Simulation summary

formula & symmetry & system & experimental value & functional & remark & result \\
\hline
InGaP2 & P3m1 & (11-20) surface, 8.0 Å film & - & HSE06@PBE & - & EA 3.5 eV \\
HfTe2 & P-3m1, no. 164 & 2D sheet, 3L & - & PBE+D3(BJ) & - & work function φ 4.8 eV \\
NaAg3I4 & P-43m & - & - & DFT (PBE) & - & ρ_calc 4.617 g/cm3; avg. NN distance r_NN 2.901 Å; cell parameter a 6.748 Å; average distance d_avg from Ag to the 4 nearest atoms 2.878 Å; average distance d_avg from Na to the 4 nearest atoms 3.063 Å \\
WNbS3Se & P3m1, no. 156 & Fe at the Nb position (Fe(Nb)), 1 out of 4 & - & PBE+D3(BJ) & doubtful & substitutional energy 1.2 eV \\
C1b PtMnSb & - & (110) face, 8.8-Å-thick slab & - & DFT (PBEsol) & - & work function φ 4.4 eV \\
MgGeO2 & Pnma, no. 62 & (001) face, 10.1-Å-thick slab & - & PBE0@PBE & - & EA 3.0 eV \\
NbTa5N3 & Cm, no. 8 & - & - & DFT (PBE) & - & mean density of states in a window of roughly ±0.4 eV centred on E_F 0.370 states/eV per atom \\
SnGe3 & R3m & neutral Sn vacancy, 28-atom cell, Sn-rich & - & PBE+D3(BJ) & doubtful: it includes the strain energy of another functional's geometry & energy of formation 1.4 eV \\
B3N2P & P3m1, no. 156 & neutral P vacancy (V(P)), 24-atom host supercell, chemical potentials taken from the elemental phases & - & DFT (PBEsol) & - & energy of formation 2.0 eV \\
Au & - & (001) face, 10.4-Å-thick slab & - & DFT (PBEsol) & - & mean density of states in a window of roughly ±0.2 eV centred on E_F 0.307 states/eV per atom \\
Ti2ZrN3 & I4/mmm, no. 139 & (110) face, 6.5-Å-thick slab & - & DFT (PBE) & - & mean density of states in a window of roughly ±0.2 eV centred on E_F 0.384 states/eV per atom \\
Al2NiFe & Fm-3m, no. 225 & - & - & DFT (PBE) & - & cell parameter a 5.750 Å; ρ_calc 5.887 g/cm3; avg. NN distance r_NN 2.490 Å; average distance d_avg from Ni to the 8 nearest atoms 2.490 Å \\
ZrHfSeS5 & Pm, no. 6 & 2D sheet, layer number N = 1 & - & SevenNet-l3i5+D3(BJ) (machine-learned potential) & - & cleaving energy 0.3 J/m² \\
Sn4As3 & R-3m, no. 166 & (10-11) face, 7.2-Å-thick slab & - & DFT (PBE) & - & work function φ 4.3 eV \\
rhombohedral ZnIn2S4 & R3m & sheet, 1 layer & - & DFT (LDA) & doubtful: it includes the strain energy of another functional's geometry & formation enthalpy -0.6 eV/atom \\
CdZn4S4Te & R3m & - & - & DFT (PBE) & - & average volume per atom 23 Å³/atom \\
ordered Mg0.8Cd0.2Ag & P4/mmm, no. 123 & - & - & DFT (PBE) & - & average volume per atom 19 Å³/atom \\
Ir & - & - & Ir (Fm-3m): product of resistivity and mean free path 3.8 10⁻¹⁶ Ω m² (film, 295 K, by Fuchs' model, Fuchs-Sondheimer fit of resistivity against thickness) & revTPSS & - & mean density of states in a window of roughly ±0.4 eV centred on E_F 0.986 states/eV per atom; direction-averaged Drude plasma frequency 10.43 eV; ρ × λ (directional average) 3.742 10⁻¹⁶ Ω m² \\
monoclinic AlNbO4 & C2/m & (100) surface, 11.7 Å film & - & revPBE & - & valence band maximum below the vacuum level 7.5 eV \\
ordered W0.5Mo0.5 & P4/mmm, no. 123 & (110) face, 9.0-Å-thick slab & - & EAM (force field) & - & surface energy 2.4 J/m² \\
SnMg2SiN4 & I-4, no. 82 & neutral Sn vacancy (V(Sn)), periodic cell with 32 atoms & - & RPBE & - & total spin moment m_s of the cell 4 Bohr magnetons; maximum local spin moment 0.520 Bohr magnetons \\
CdZn2Mg3O6 & P31m, no. 157 & Ga at the Zn position (Ga(Zn)), 1 out of 6 & - & DFT (r2SCAN) & - & substitutional energy -0.2 eV \\
1T-SnSe2 & - & 2D sheet, layer number N = 1 & - & r2SCAN+rVV10 & doubtful: it includes the strain energy of another functional's geometry & formation enthalpy -0.4 eV/atom \\
NbVO4 & Pmma, no. 51 & neutral O vacancy (Vac(O)) (next to 1 Nb and 2 V), 24-atom host supercell, chemical potentials taken from the elemental phases & - & DFT (r2SCAN) & doubtful: it includes the strain energy of another functional's geometry & energy of formation 5.2 eV \\
Co3Fe & P-6m2, no. 187 & (11-20) face, 3.7-Å-thick slab & - & revPBE & - & work function φ 3.1 eV \\
Cd4CaSr3Br16 & - & 2D sheet & - & DFT (LDA) & - & EA 4.6 eV \\
Al8Cu3Pt & C222, no. 21 & neutral Cu vacancy (V(Cu)) (site 2 of 3), 36-atom host supercell, chemical potentials taken from the elemental phases & - & PET-OMat-S (machine-learned potential) & - & energy of formation 0.8 eV \\
Zn2CdMgS4 & P3m1, no. 156 & neutral F interstitial defect (F(i)), (0001)-oriented, in-plane biaxial strain of +1.5%, supercell size 32 atoms & - & DFT (PBEsol) & - & maximum host-atom displacement Δr_max 0.267 Å \\
brookite (TiO2) & - & (010) face, 4.6-Å-thick slab & TiO2 (phase not stated): electron affinity 4.2 eV (approximate, solar cell photoanode) & DFT (PBE) & - & EA 4.8 eV \\
HfSiO4 & F-43m, no. 216 & (110) face, 8.8-Å-thick slab & - & DFT (LDA) & - & EA 5.5 eV \\
rutile GeO2 & P42/mnm, no. 136 & (110) face, 6.3-Å-thick slab & - & DFT (PBEsol) & - & avg. NN distance r_NN 1.824 Å; slab thickness between the outermost nuclei 5.865 Å; minimum distance between any two atoms 1.788 Å \\
Si & - & (110) face, hydrogen-terminated film, 9.6 Å thick & bulk Si (Fd-3m): band gap 1.11 eV (298 K) & hybrid DFT (HSE06) & - & theoretical band gap E_g 1.7 eV \\